NaInS2 [R3m] by DFT (r2SCAN) => V/N 21.3 Å³/atom; vs measured: NaInS2 (R-3m): volume = 20.76 Å³/atom (diffraction)
wurtzite BeS by AM05 => V/N 14.2 Å³/atom
Nb3Mo4 [R-3m] by DFT (r2SCAN) => V/N 16.6 Å³/atom
BeAg2SnO4 [I-4] by DFT (r2SCAN) => V/N 12.9 Å³/atom
SnZn4Te5 [Imm2] by hybrid DFT (HSE06) => V/N 31.8 Å³/atom
AuBC4N4 [P-43m] by WC => V/N 18.1 Å³/atom
B4P3Sb [P3m1], +1% axial strain in the [1-100] direction by GFN1-xTB (tight binding) => V/N 13.2 Å³/atom
Hf2MoAu [Fm-3m] by DFT (r2SCAN) => V/N 18.5 Å³/atom